Computed values

Formula	Space group	lab value	Functional	G [GPa]	Young's modulus E [GPa]
AcNiF6	P-1	-	r²SCAN+U	39	99
LaBO3	Pnma	-	r²SCAN	52	135
Au2CuS4Ta	#111	-	r²SCAN	21	53
AlAs3Ca3	#62	-	r²SCAN+rVV10	34	85
Ti4NbC4N	I4/m	Ti4NbC4N (alloy, Fm-3m): Young's modulus 470 GPa (sound velocity)	r²SCAN	209	501
Hf4N5Rb	#160	-	r²SCAN	107	266
Cd8GdHg22LiS32	#111	-	r²SCAN	14	40
CuAu-I ordered As2GaIn	-	-	r²SCAN+rVV10	36	91
Be2HgTe3	#36	-	r²SCAN+rVV10	30	75
La16Ni7VO24F16	P1	-	r²SCAN+U	48	125
La5Te4	I4/m	-	r²SCAN	21	55
Cs2Li6Sb2Te	R-3m	-	r²SCAN+rVV10	12	27
B9CaLi	#123	-	r²SCAN	94	233
Cs2HgSiTe4	#5	-	r²SCAN+rVV10	6	16
OSnZr3	#63	-	r²SCAN	54	144
Al5Cu2Ni2Pt	#156	-	r²SCAN	70	180
ClGe3Y2	#63	-	r²SCAN+rVV10	53	130
YZr2	#191	-	r²SCAN	46	115
Ag2LiS4V	#82	-	r²SCAN+rVV10	10	28
Mg2RaSb2	#164	-	r²SCAN	26	64
Ac3O7Ta	#63	-	r²SCAN+rVV10	68	176
C2GaZr3	#194	-	r²SCAN	113	272
AcAs2Cu	#11	-	r²SCAN+rVV10	45	115
Ta3Ni4Pt2	I4/mmm	-	r²SCAN	77	210
Ca5O8Pb2	#71	-	r²SCAN	58	146
H6Na2O6Sn	#148	-	r²SCAN	21	52
CuCrO4	Imma	-	r²SCAN+U+rVV10	30	79
CMgS2Tm2	#164	-	r²SCAN+rVV10	79	191
GeTe	#198	GeTe (R3m): shear modulus 20 GPa (resonant ultrasound spectroscopy at room temperature); GeTe (rhombohedral, R3m): Young's modulus 58.5 GPa (ceramic, 300 K, derived from ultrasonic sound velocities)	r²SCAN	21	44
Bi2NaTa7W6	#123	-	r²SCAN	42	114
Pt27Cu5	I4/mmm	-	r²SCAN	77	209
BaY2Hf4Te12	C2/m	-	r²SCAN	15	35